Ga₃AlN₂As₂ in R3m was studied in MS-B86bl, where its calculated band gap equals 0.00 eV.
Within r2SCAN meta-GGA, Zn₄SnGe₃N₈ in P1 is found to have an E_f of -0.26 eV per atom.
Within DFT (PBEsol), BeZn4Se3Te2 in Imm2 (-0.5% uniaxial strain along [010]) (remark: doubtful) is found to have a mean electronic dielectric constant ε_∞ of 7.867 and a directionally averaged long-wavelength refractive index of 2.805.
Within HSE06 hybrid DFT, CaYPt₂ in P4/mmm (+1.5% uniaxial strain along [001], other dimensions held) is found to have a frequency of the lowest Γ-point optical mode (negative values denote imaginary frequencies) of 67.99 cm⁻¹.
Within HSE06+BSE, Sr₂SiF₈ in C2/m (+3% uniaxial strain along [001]) is found to have a real part of the complex refractive index at 589 nm with excitonic effects of 1.494.
Sr₂PbO₄ in I4/mmm was studied in MACE-MPA-0 (machine-learned potential), where its E_f equals -2.12 eV per atom. As measured, Sr2PbO4 (Pbam) has a formation enthalpy of -1565 kJ/mol (powder, 298.15 K, isoperibol solution calorimetry in 6M HCl).
Ag₂Al₂Se₂TeS in P1 (at 2 GPa) was studied in r2SCAN meta-GGA, where its frequency of the lowest Γ-point optical mode (negative values denote imaginary frequencies) equals 35.75 cm⁻¹, its mean electronic dielectric constant ε_∞ equals 6.441 and its directionally averaged long-wavelength refractive index equals 2.538.
Within AM05, Sr₃Sc₂O₅S in P4/mmm is found to have a calculated band gap of 3.47 eV.